Simulation summary

Q: What does DFT-PBE give for TaVN₂ [P4/mmm, tetragonal]?
A: The net spin moment is 0.32 μ_B/atom.

Q: What does DFT-r2SCAN give for Mg2SnSiO6 [Cm] (remark: doubtful)?
A: The reciprocal of the direction-averaged inverse hole effective mass is 3.620 mₑ.

Q: What does DFT-PBEsol give for LiNbO2 [P63/mmc] (-0.5% biaxial strain in the (11-20) plane)?
A: The ε(0) is 14.2.

Task: estimate the DFT-PBE result for KScBr4 [Cmmm] (+1.5% shear strain between [001] and [100]).
Answer: mean nearest-neighbour (NN) spacing 2.743 Å, shortest bond length from Br to its first coordination sphere 2.593 Å and first-shell Br bond distance (max.) 2.744 Å

Q: What does SevenNet-0 (machine-learned potential) give for Cu₂CdO₄ [Fd3̄m, cubic]?
A: The volume per atom is 11.8 Å³ per atom.

Task: estimate the PBE+D3(BJ) result for rhombohedral perovskite BiAlO₃.
Answer: volume per atom 11.1 Å³ per atom

Task: estimate the DFT-PBE result for Zn4SSeTe2 [P3m1].
Answer: enthalpy of formation -0.55 eV atom⁻¹

Task: estimate the rev-vdW-DF2 result for SnMgO₂ [P4/nmm, tetragonal].
Answer: enthalpy of formation -1.96 eV atom⁻¹

Task: estimate the DFT-PBEsol result for MgCd7O8 [Pm].
Answer: crystallographic density D_x 6.205 g/cm3, mean nearest-neighbour (NN) spacing 2.137 Å, cell length a 6.139 Å, unit cell dimension b 3.524 Å, length of lattice vector c 11.79 Å and β angle of the conventional unit cell 99.89 degrees

Task: estimate the HSE06@PBE result for Li₂BiNbO₆ [R3, rhombohedral] (uniaxial [0001] strain of +1%).
Answer: calculated minimum direct band gap 3.224 eV

Task: estimate the DFT-PBE result for LiTaO₃ [C2/c, monoclinic] (-1% (100) biaxial strain).
Answer: volume per atom 12.2 Å³ per atom
Experiment gives unstrained LiTaO3 (R3c) a volume of 10.56 Å³/atom (diffraction).

Task: estimate the PET-OMat-S (machine-learned potential) result for CuNiSe₂ [P3m1, trigonal].
Answer: enthalpy of formation -0.14 eV atom⁻¹

Q: What does GW (G0W0 from PBE) give for LiScO2 [P3m1] (on the lattice of LiAlO2)?
A: The calculated band gap E_g is 5.31 eV.

Task: estimate the EAM (force field) result for C11b TaNi₂ (+2.25% (100) biaxial strain).
Answer: E_strained − E_unstrained -1.294 meV per atom and direction-averaged in-plane stress σ_ip (positive for tension) -0.340 GPa

Q: What does DFT-r2SCAN give for La4MgOS6 [P63mc]?
A: The average electron effective mass is 2.76 mₑ.

Task: estimate the DFT-PBEsol result for TaSi₂C₃ [P3m1, trigonal] (+1% equibiaxial strain in (0001), other strain components zero).
Answer: calculated band gap E_g 0.00 eV